Simulation summary

Within PET-OMat-S (machine-learned potential), MgCdHg4S6 in Cm ([100] axis strained uniaxially by +0.8%) is found to have a volume of 26 Å³/atom. Within LDA, SrMnO3 in R-3c (spins ferromagnetic) is found to have a net moment of 0.6 μB/atom. Within r²SCAN, Hg4ZnSeTe4 in I-4m2 (-2% biaxial strain in the (001) plane) is found to have a computed band gap of 0.0 eV. URuSb2 in P4/nmm was studied in GGA-PBEsol, where its lattice constant a equals 4.316 Å, its lattice constant c equals 9.026 Å, its density equals 11.51 g/cm³ and its mean distance to the nearest neighbour equals 2.861 Å. Hf2NiSi2 in C2/m (under biaxial strain of +2.4% in the (001) plane) was studied in LDA, where its density of states within about 0.2 eV of the Fermi level equals 0.479 states/eV per atom. In experiments on Ru (P63/mmc), the volume is 13.55 Å³/atom (diffraction). Within BEEF-vdW, Ru in R-3m is found to have a volume of 14 Å³/atom. TiCr5In2 in P-4m2 was studied in rev-vdW-DF2, where its density of states within about 0.2 eV of the Fermi level equals 0.861 states/eV per atom. Within GAM, Fe5CoPt6 in Immm (remark: doubtful: it includes the strain energy of another functional's geometry) is found to have an energy of formation of -0.2 eV/atom. When ZrO2 (Fm-3m) is measured, the volume is 10.99 Å³/atom (diffraction). cubic ZrO2 in Fm-3m was studied in GGA-PBEsol, where its volume equals 11 Å³/atom. VCd3 in Pm-3m ([110] axis strained uniaxially by -1%) was studied in r²SCAN (remark: not the ground state), where its volume equals 20 Å³/atom. Rb2TiClBr5 in I4mm was studied in rSCAN (remark: doubtful), where its hole mass (harmonic mean over directions) equals 1.272 m_e. Within LDA, ScGe3BiTe6 in R3m (at 6 gigapascals) is found to have a volume of 26 Å³/atom.